Computed values

HfZr2SiO8 [I-42m], at 5 GPa by DFT-r2SCAN => static dielectric constant κ 19.6
D022 VNi3, -0.75% (001) biaxial strain by TM => volume 10.8 A^3/atom [observed: unstrained VNi3 (I4/mmm): volume 11.31 Å³/atom (diffraction)]
tetragonal TiPd5Zn [P4/mmm, tetragonal] by DFT-PBEsol => elastic constant C33 186.3 GPa, elastic constant C44 92.16 GPa, Poisson's ratio (Voigt–Reuss–Hill average) 0.327, longitudinal wave velocity of the polycrystalline aggregate 4.966 km s⁻¹, polycrystalline transverse sound velocity 2.519 km s⁻¹, Debye temperature from elastic constants 339.8 K
orthorhombic Nb3WC2N2 [Pmm2, orthorhombic] by HSE12+SOC => density of electronic states g(E) within roughly 0.2 eV on either side of the Fermi level 0.334 states/eV per atom
monoclinic Be2Zn4S2TeSe3 [C2, monoclinic] by DFT-PBEsol => ⟨ε_∞⟩ 6.962, isotropically averaged refractive index n(λ → ∞) 2.639
monoclinic SnSi6C [Cm, monoclinic] by HISS => theoretical energy gap 0.00 eV
NaPbSb [F-43m] by MACE-MPA-0 (machine-learned potential) => formation energy per atom -0.20 eV per atom
SiGeO4 [P1] by DFT-HSE06 (remark: doubtful: it includes the strain energy of another functional's geometry) => formation energy referenced to the C2 phases of GeO2 and SiO2 10.13 meV per atom
trigonal InGaSSe [P3m1, trigonal], +0.75% (0001) biaxial strain by MS-B86bl => theoretical E_g^dir 0.755 eV
cubic VCu3 [Pm-3m, cubic] by r2SCAN+SOC => total magnetic moment per atom 0.83 μB per atom
tetragonal TaFeRh2 [P4/mmm, tetragonal] by HISS (remark: doubtful: it relaxed to a cell whose proportions differ from the given one's by over 8%; without LO-TO splitting) => highest Γ-point phonon frequency 258 cm⁻¹
orthorhombic Ti2ZnGe3 [Amm2, orthorhombic] by DFT-HSE06 => theoretical energy gap 0.00 eV
hexagonal CSi3 [P-6m2, hexagonal] by GFN1-xTB (tight binding) => volume 16.4 A^3/atom
rhombohedral NaAg2AlCl6 [R3, rhombohedral] by PET-OMat-S (machine-learned potential) => bulk modulus K 28 GPa
tetragonal Mg2AgInSe4 [I-42m, tetragonal], +1.5% biaxial strain in (100), no Poisson relaxation by PET-OMat-S (machine-learned potential) => E_strain 3.496 meV per atom, mean in-plane stress σ_∥ (positive = tensile) 1.300 GPa
cubic Hf3Au [Pm-3n, cubic] by BEEF-vdW => density of electronic states g(E) within roughly 0.4 eV on either side of the Fermi level 1.021 states/eV per atom